DFT results

Q: What does GW (G₀W₀@PBEsol) give for AlIn3P4 in P-43m (+2% uniaxial strain along [110])?
A: The calculated band gap is 1.68 eV.
In experiments on AlIn3P4 (alloy, P63mc), the band gap is 2.05 eV (nanostructure, 300 K, cathodoluminescence).

Task: estimate the GGA-PBE result for orthorhombic PdIr3GeSi in Pmma, No. 51 (on the lattice of PdNi3GeSi).
Answer: calculated band gap 0.00 eV

Task: estimate the GGA-PBEsol result for orthorhombic Nb3Mo3Al2 in Pmm2, No. 25 (-0.8% uniaxial strain along [100]).
Answer: calculated band gap 0.00 eV

Q: What does GGA-PBE give for cubic BiAs in F-43m, No. 216?
A: The calculated band gap is 0.00 eV.